Within PBE+U, trigonal Ag1 Na13 Ni2 O9 (P3) is found to have a cell volume per atom of 14.5 Å^3/atom.
When In2 S3 (R-3c) is measured, the volume is 21.83 Å³/atom (diffraction). Within PBE+D3(BJ), rhombohedral In2 S3 (R-3m) is found to have a cell volume per atom of 22.1 Å^3/atom.
NaTl-type LiCd (Fd-3m) was studied in DFT (LDA), where its cell volume per atom equals 16.9 Å^3/atom.
monoclinic Ag1 F4 Li1 (P21/c) (ε_[100] = +4.5%, uniaxial) was studied in DFT-r2SCAN, where its cell volume per atom equals 13.0 Å^3/atom.
Within DFT-PBE, rhombohedral C1 N1 Nb1 Ta1 (R3m) ((10-10) plane strained biaxially by -2%) is found to have a cell volume per atom of 10.8 Å^3/atom.
Within DFT-r2SCAN, triclinic Cd1 Ge1 O7 Si1 Sn1 (P1) (ε_[010] = -1.2%, uniaxial) is found to have a cell volume per atom of 12.5 Å^3/atom.
Measurements on C (Fd-3m) find a volume of 5.67 Å³/atom (diffraction). Within DFT-PBE, 4H diamond (C) is found to have a cell volume per atom of 5.7 Å^3/atom.
Within GFN1-xTB (tight binding), trigonal Mo4 S4 Se3 Te1 (P3m1) (remark: doubtful: it relaxed to a cell whose proportions differ from the given one's by over 8%) is found to have a cell volume per atom of 18.8 Å^3/atom.
Measurements on Rh (Fm-3m) find a volume of 13.75 Å³/atom (diffraction). hexagonal close-packed Rh was studied in PET-OMat-S (machine-learned potential), where its cell volume per atom equals 14.1 Å^3/atom.
cubic In4 N1 Sb3 (P-43m) was studied in DFT (LDA), where its cell volume per atom equals 28.3 Å^3/atom.
Within optB88-vdW, LuAgF4 (R-3m) is found to have a cell volume per atom of 14.2 Å^3/atom.
Within rev-vdW-DF2, rhombohedral As1 B6 N5 (R32) is found to have a cell volume per atom of 10.6 Å^3/atom.
tetragonal F2 In1 N2 Ta1 (P-4m2) was studied in SevenNet-0 (machine-learned potential), where its cell volume per atom equals 11.7 Å^3/atom.
Within SevenNet-l3i5 (machine-learned potential), cubic Fe1 Ir1 Mn6 N2 (Fm-3m) is found to have a cell volume per atom of 11.4 Å^3/atom.
Within PET-MAD-S 1.6+D3(BJ) (machine-learned potential), In2GaAlP4 (Cm) is found to have a cell volume per atom of 22.5 Å^3/atom.
monoclinic O6 Si2 Sn1 (C2) was studied in DFT-PBE, where its cell volume per atom equals 14.0 Å^3/atom.
Within GFN1-xTB (tight binding), SiGe7 (Cm) (-1% biaxial strain in the (010) plane) is found to have a cell volume per atom of 23.7 Å^3/atom.
Within DFT-PBEsol, orthorhombic Al1 O4 V1 (Cmmm) is found to have a cell volume per atom of 9.3 Å^3/atom.
Within MACE-MPA-0 (machine-learned potential), orthorhombic Nb1 O4 V1 (Cmmm) ((100) plane strained biaxially by +1%) is found to have a cell volume per atom of 11.8 Å^3/atom.
Within DFT-PBEsol, trigonal Al1 In1 P2 (P3m1) (ε_[1-100] = +2%, uniaxial) is found to have a cell volume per atom of 23.0 Å^3/atom.
Within GFN1-xTB (tight binding), monoclinic C1 Ge1 Si6 (Pm) ((001) plane strained biaxially by -1.5%) is found to have a cell volume per atom of 18.9 Å^3/atom.
Within GFN1-xTB (tight binding), Ge3Si11 (R3m) (-0.5% uniaxial strain along [0001]) is found to have a cell volume per atom of 22.3 Å^3/atom.
Within DFT-PBEsol, monoclinic Co1 Ge2 Ni2 Pt1 Si2 (Pm) is found to have a cell volume per atom of 13.1 Å^3/atom.
B2 MgSc (Pm-3m) was studied in optB88-vdW, where its cell volume per atom equals 22.8 Å^3/atom.
Measurements on CsGeI3 (R3m) find a volume of 42.79 Å³/atom (293 K, diffraction). cubic CsGeI3 (Pm-3m) was studied in AM05, where its cell volume per atom equals 41.0 Å^3/atom.
hexagonal Mo1 N2 Ti1 (P-6) ((0001) plane strained biaxially by +1.5%) was studied in PET-OMat-S (machine-learned potential), where its cell volume per atom equals 10.8 Å^3/atom.
Within DFT-PBE, Dy2MnFe4Ge8 (P-3m1) is found to have a cell volume per atom of 15.8 Å^3/atom.
TaNbC2 (R-3m) (+3% uniaxial strain along [11-20]) was studied in DFT-PBE, where its cell volume per atom equals 11.3 Å^3/atom.
trigonal Hg6 S1 Se4 Te1 (P3m1) was studied in DFT-PBE, where its cell volume per atom equals 31.0 Å^3/atom.
When CrSb (P63/mmc) is measured, the volume is 19.88 Å³/atom (diffraction). Within DFT-PBE, NiAs-type CrSb (initial symmetry P63/mmc) is found to have a cell volume per atom of 20.4 Å^3/atom.
trigonal Mo1 S8 Sn1 W2 (P3m1) (ε_[11-20] = -3%, uniaxial) was studied in GFN1-xTB (tight binding) (remark: doubtful: it relaxed to a cell whose proportions differ from the given one's by over 8%), where its cell volume per atom equals 16.7 Å^3/atom.
Experiment gives Ag1 Zr3 (P4/mmm) a volume of 20.78 Å³/atom (diffraction). cubic Ag1 Zr3 (Pm-3m) was studied in MACE-MPA-0 (machine-learned potential), where its cell volume per atom equals 21.3 Å^3/atom.